| compound | symmetry | case | method | remark | result | experiment |
|---|---|---|---|---|---|---|
| CoAg2CuIn2 | P3m1 | - | SevenNet-0 (machine-learned potential) | - | formation energy 0.1 eV per atom | - |
| tetragonal CFN | I4mm | - | N12 | doubtful: it includes the strain energy of another functional's geometry | formation energy -0.1 eV per atom | - |
| rhombohedral Rb3K2CuAsP | R-3m | R-3m-type order, 0% pairs of dissimilar atoms | r²SCAN | - | formation energy -0.4 eV per atom | - |
| trigonal Nb2VSe4Te2 | P3m1 | - | r²SCAN+rVV10 | - | density 6.150 g/cm³; mean distance to the nearest neighbour 2.637 Å; lattice constant a 3.503 Å; lattice constant c 20.53 Å; mean distance from the V site to its 6 nearest neighbours 2.689 Å | - |
| tetragonal KCoF3 | P4/mmm | uniaxial strain ∥ [001]: +0.75% | SevenNet-l3i5 (machine-learned potential) | - | volume 14 Å³ per atom | unstrained KCoF3 (Pm-3m): volume = 13.49 Å³/atom (diffraction) |
| anatase TiO2 | I41/amd | +3.38% shear strain between [001] and [100] | r²SCAN | - | electron effective mass 0.63 electron masses | unstrained TiO2 (anatase, I41/amd): electron mass = 1 m_e (smallest effective mass, slightly oxygen-deficient) |
| tetragonal Fe7Pd9 | I4/mmm | +0.5% biaxial strain parallel to (110) | MEAM (force field) | not the ground state; doubtful: it relaxed to a cell whose proportions differ from the given one's by over 8% | energy relative to the unstrained cell 0.530 meV/atom; mean in-plane stress, positive in tension 1.227 GPa | - |
| UPd2Si2 | I4/mmm | - | r²SCAN | - | volume 17 Å³ per atom | volume = 17.67 Å³/atom (diffraction) |
| B2 NiTi | - | external pressure of 16 GPa | MS2 | - | volume 12 Å³ per atom | NiTi (P21/m) at ambient pressure: volume = 13.64 Å³/atom (diffraction) |
| tetragonal Ta7Mo | I4/mmm | +1.5% biaxial strain parallel to (001) | r²SCAN | - | density of states within about 0.2 eV of the Fermi level 1.144 states/eV per atom; mean in-plane stress, positive in tension 3.406 GPa | - |
| tetragonal UMn2Ge2 | I4/mmm | - | PBEsol+SOC | doubtful: the run may have ended in a false, metastable or unconverged electronic or spin state | magnetic moment 1.0 μB per atom | net moment = 1.2 μB/atom (roughly, at a low temperature, by pulsed-field magnetisation, on a single crystal) |
| NpTeO5 | - | nanosheet | SOGGA | - | magnetic moment 0.1 μB per atom | - |
| cubic Cs2LiLuI6 | Fm-3m | - | HSE06 | - | computed band gap 4.3 eV | - |
| trigonal HfSn4Se10 | P-3m1 | -1.5% biaxial strain parallel to (0001) | HSE06@PBE | - | computed smallest direct gap 1.583 eV | - |
| C2H4As4 | Cc | - | HSE06+D3(BJ) | - | electron effective mass 0.68 electron masses | - |
| orthorhombic Rh3NiAl6 | Amm2 | external pressure of 4 GPa | r²SCAN | - | longest distance from Rh to its first shell of neighbours 3.062 Å; change in volume -2.164 % | - |
| orthorhombic Zr2CrMnCo2 | Cmcm | - | HSE06 | doubtful: the cell isn't fully relaxed | volume 17 Å³ per atom | - |
| trigonal ordered CdBe3S2.5Te1.5 | P3m1 | - | PBEsol | - | density of states within about 0.4 eV of the Fermi level 0.083 states/eV per atom | - |
| cubic AuRh7 | Fm-3m | uniaxial strain ∥ [110]: -2.4% | HSE06 | - | computed band gap 0.0 eV | - |
| tetragonal ScTiCoZn | P4mm | - | PBEsol+DMFT | - | largest lasting moment of a d shell in the paramagnet 0.371 μB; largest instantaneous moment of a d shell 1.676 μB; mass enhancement of the quasiparticles 1.349 | - |
| trigonal BaFeSeO6 | P312 | - | mBEEF | - | magnetic moment 0.2 μB per atom | - |
| hexagonal ordered SrAgP0.5Sb0.5 | P-6m2 | external pressure of 2 GPa | r²SCAN | - | change in volume -3.694 % | - |
| orthorhombic CrFBr2 | Immm | - | TM | - | magnetic moment 0.8 μB per atom | - |
| monoclinic C2H4P4 | Cc | - | HSE06+D3 | - | computed band gap 3.1 eV | - |